PET-OMAD-S (machine-learned potential) gives Ga2In3P4Sb (space group R3m, #160) ((0001) plane strained biaxially by +0.8%) an atomic volume of 25 A^3/atom. r2SCAN meta-GGA predicts that rocksaline MoMgN2 ((10-10) plane strained biaxially by +1.5%) has an atomic volume of 10 A^3/atom. Experiment gives unstrained MoMgN2 (P63/mmc) a volume of 9.68 Å³/atom (298 K, diffraction). HSE06 hybrid DFT predicts that YSnN2 (space group R-3m) has an atomic volume of 14 A^3/atom. r2SCAN+D3(BJ)-ATM predicts that Zr6ScGa2N3 (space group C2/m) has an atomic volume of 17 A^3/atom. N12 predicts that rock-salt YSe (space group Fm-3m, #225) has an atomic volume of 23 A^3/atom. Measurements on it find a volume of 23.19 Å³/atom (diffraction). DFT-LDA gives CsRbMg2P2 (space group P4mm) an atomic volume of 26 A^3/atom. HSE06 hybrid DFT predicts that AlW2C (space group P6_3/mmc, #194) ((10-10) plane strained biaxially by -2.25%) has an atomic volume of 13 A^3/atom. r2SCAN meta-GGA predicts that Hg2Li2Fr2Te3Se (space group C2, #5) has an atomic volume of 34 A^3/atom. DFT-LDA predicts that Al4GaN2P3 (space group I-4m2, #119) has an atomic volume of 15 A^3/atom. r2SCAN meta-GGA gives MgInAlSe4 (space group I-4) an atomic volume of 27 A^3/atom. SevenNet-0 (machine-learned potential) gives Sr2ScO4 (space group I4/mmm) an atomic volume of 15 A^3/atom. DFT (PBEsol) predicts that γ-PbCsI3 has an atomic volume of 44 A^3/atom. As measured, it has a volume of 44.51 Å³/atom (295 K, diffraction). DFT (PBEsol) gives Cd2MgSe2Te (space group Cm, #8) an atomic volume of 29 A^3/atom. r2SCAN meta-GGA predicts that ZnHfTi2 (space group I4/mmm, #139) has an atomic volume of 17 A^3/atom. PET-OMAD-S (machine-learned potential) gives ZnCu2SiSe2Te2 (space group Fmm2, #42) (+2% [001] uniaxial strain) an atomic volume of 23 A^3/atom. HSE06 hybrid DFT gives InCo2Sc (space group Fm-3m, #225) an atomic volume of 14 A^3/atom.